At the a learned potential, on a structure that the potential relaxed and DFT didn't level, Cu$_{2}$CdSnTe$_{4}$ (#4) shows a MLIP-relaxed volume (no DFT relaxation) of 29.02 Å^3/atom, a MLIP formation energy (MLIP-relaxed structure, no DFT relaxation) of -0.223 eV atom⁻¹ and an energy relative to competing phases from a machine-learning potential, on a geometry optimized with the potential but not with DFT of 59 meV atom⁻¹.
According to G0W0@r2SCAN (with r2SCAN's spin-orbit coupling added), As$_{2}$S$_{3}$ (#199) has a calculated min. direct gap (G0W0, incl. SOC) of 3.90 eV and a calculated G₀W₀+SOC gap difference E$_{g}$(direct) − E$_{g}$(fundamental) of 0.17 eV.
At the BEEF-vdW, on RPBE's structures level, the hollandite-type BaRu$_{6}$O$_{12}$(100) surface shows a H adsorption energy (BEEF-vdW) of -0.99 eV, a S adsorption energy (BEEF-vdW) of -0.67 eV and an E$_{ads}$(H) − E$_{ads}$(S) (BEEF-vdW) of -0.32 eV.
At the r²SCAN level, SrTe$_{2}$O$_{7}$ (#13) shows a shear modulus μ of 16 GPa and a Young modulus of 44 GPa.
According to r²SCAN, Mn$_{2}$Ir$_{3}$Ge$_{2}$ (#139) has a D$_{calc}$ of 13.15 g/cm3, a formation energy with respect to competing phases of 209 meV atom⁻¹, a cohesion energy of 5.28 eV atom⁻¹ and a total DOS at the Fermi energy of 0.74 per eV per atom.
At the r²SCAN level, CsRbLiPO$_{4}$ (#62) shows a shear modulus μ of 15 GPa and a Young modulus of 39 GPa.
At the the study of a defect (r2SCAN+rVV10, against HSE06's band edges, with one trapped carrier's self-interaction removed) level, Sn on Sb's site in CsSbSe2 (P-1) shows a dopant E$_{form}$ (mid-gap Fermi level) of 0.40 eV.
According to r2SCAN+rVV10, TaS$_{2}$ (#40) has an area-normalized exfoliation energy of 18.2 meV/Å^2.
At the r2SCAN+D4 level, UVO$_{3}$(AsO$_{4}$)(SeO$_{4}$) (#2) shows a net spin moment of 0.0 Bohr magnetons per atom.
At the r²SCAN level, the (121) surface of BaLaAlTiO6 (Pmmm) shows a surface formation energy of 1.4 J/m2.
According to r²SCAN, CuUVO$_{6}$ (#14) has a D$_{calc}$ of 5.00 g/cm3, a formation energy with respect to competing phases of 43 meV atom⁻¹ and a cohesion energy of 5.94 eV atom⁻¹.
At the r²SCAN level, the Ag$_{4}$SiO$_{4}$(101) surface (#86) shows a surface formation energy of 0.6 J/m2.
At the HSE06 level, Tl$_{2}$Ba$_{5}$F$_{12}$ (#166) shows a calculated energy gap of 4.2 eV.
At the r²SCAN level, PtGe$_{2}$O$_{6}$ (#60) shows a formation energy of -1.4 eV atom⁻¹.
According to r²SCAN, Be$_{3}$B$_{13}$N$_{15}$ (#160) has a bulk modulus of 326 GPa.
According to r²SCAN, MgF$_{2}$ (#60) has a formation energy of -3.8 eV atom⁻¹. As measured, MgF2 (P42/mnm) has a formation enthalpy of -1127.7 kJ/mol (298 K).
According to r2SCAN+rVV10, diaspore (AlO(OH)) has a shear modulus μ of 124 GPa and a Young modulus of 296 GPa. Experimentally, it has a shear modulus of 117.2 GPa (by Brillouin spectroscopy, on a single crystal).
At the r²SCAN level, BAs$_{3}$N (#1) shows a V/N of 23 Å^3/atom.
According to r²SCAN, LiY$_{2}$I$_{3}$ (#139) has a bulk modulus of 21 GPa.
According to r²SCAN, CoPt$_{3}$As$_{8}$ (#148) has a net spin moment of 0.0 Bohr magnetons per atom.
According to HSE06, olivine-type MgAl$_{2}$S$_{4}$ has a formation energy of -1.3 eV atom⁻¹.
At the r2SCAN+U+rVV10 level, Cr4Si2O9F2 (P321) shows a formation energy of -2.7 eV atom⁻¹.
According to r²SCAN, the Pt$_{5}$Cu$_{3}$P$_{2}$(001) surface (#139) has a surface formation energy of 1.0 J/m2.
At the r²SCAN level, the (10-11) surface of BaAlSi (P-6m2) (remark: on the Si side of (10−11), nearest to Ba and Si) shows an activation barrier E$_{a}$ for dissociative adsorption of NH$_{3}$(g) calculated with the r2SCAN functional of 0.16 eV, a dissociation barrier of adsorbed NH$_{3}$ (r2SCAN) of 0.82 eV, an energy of the NH$_{3}$ dissociation transition state with the r2SCAN functional of 0.16 eV and a r2SCAN final-state (FS) energy of NH$_{3}$ split into neighbouring adsorbates of -0.85 eV.
According to r²SCAN, GaAlN$_{2}$ (#65) has a net spin moment of 0.0 Bohr magnetons per atom.
According to r2SCAN+rVV10, Ag$_{2}$BeSiSe$_{2}$S$_{2}$ (#7) has a net spin moment of 0.0 Bohr magnetons per atom.
At the r²SCAN level, LaY$_{2}$SiO$_{5}$N (#36) shows a formation energy of -3.3 eV atom⁻¹.
According to r²SCAN, the (001) surface of ZnAl16Sn7O32 (Pm) has a surface formation energy of 1.0 J/m2.
According to HSE06, GaO (Pnnm) has a calculated energy gap of 2.6 eV.
At the r²SCAN level, the Hf$_{3}$C$_{2}$(010) surface (#70) shows a surface formation energy of 2.1 J/m2.
According to r2SCAN+rVV10, a $\mathrm{Ag_{i}}$ center in PbHg$_{6}$Al$_{8}$Te$_{20}$ (#1) has a binding energy of a single interstitial Ag atom of -0.03 eV, a relaxation volume Ω$_{rel}$ of an interstitial silver atom of 33.9 Å³ and a difference in total cell magnetic moment (with minus without one interstitial Ag atom) of 0.99 μB.
According to r2SCAN+rVV10, CsHf$_{8}$N$_{10}$ (#11) has a bulk modulus of 125 GPa.